DFT results

Formula & Space group & System & Theory & Remark & Result & experiment \\
\hline
N12 Ta5 W5 & P321, no. 150 & - & PBEsol & - & density 14.19 g/cm³; mean distance to the nearest neighbour 2.102 Å; lattice constant a 5.048 Å; lattice constant c 10.56 Å; mean distance from the W site to its 6 nearest neighbours 2.127 Å & - \\
K3TaNb2O9 & Amm2 & - & PBEsol & - & energy of formation -2.7 eV per atom & - \\
Hf2SnSiO8 & I-4m2 & - & PBEsol & - & bulk modulus 208 GPa & - \\
L12-ordered Au$_3$Cu & - & +1.5% (001) biaxial strain, out-of-plane dimension fixed & PBEsol+D3(BJ) & doubtful & density of states within about 0.2 eV of the Fermi level 0.247 states/eV per atom & - \\
HfO2 & P42/nmc & - & HSE06@PBE & - & computed smallest direct gap 6.532 eV & HfO2 (monoclinic, P21/c): smallest direct gap 5.61 eV (powder, 300 K, diffuse reflectance) \\
SnC & P63/mmc & - & LDA & - & volume 19 Å³ per atom & - \\
M'-YTaO$_4$ & - & +1.6% (001) biaxial strain, out-of-plane dimension fixed & PBEsol & - & energy relative to the unstrained cell 6.394 meV/atom; mean in-plane stress, positive in tension 5.145 GPa & - \\
S3 Se3 Sn2 Ti1 & P3m1, no. 156 & - & SevenNet-l3i5+D3(BJ) (machine-learned potential) & - & bulk modulus 37 GPa & - \\
ordered Si$_{0.5}$Ge$_{0.5}$ & Imm2, no. 44 & - & GFN1-xTB (tight binding) & - & volume 23 Å³ per atom & - \\
Cu1 Ir1 & P-6m2, no. 187 & - & PBEsol & - & volume 13 Å³ per atom & - \\
hcp Co & P6$_3$/mmc, no. 194 & - & r²SCAN & - & bulk modulus 219 GPa & bulk modulus 191 GPa \\
Cd1 Na1 P1 & P6$_3$mc, no. 186 & - & HSE06@PBE & - & computed smallest direct gap 0.786 eV & - \\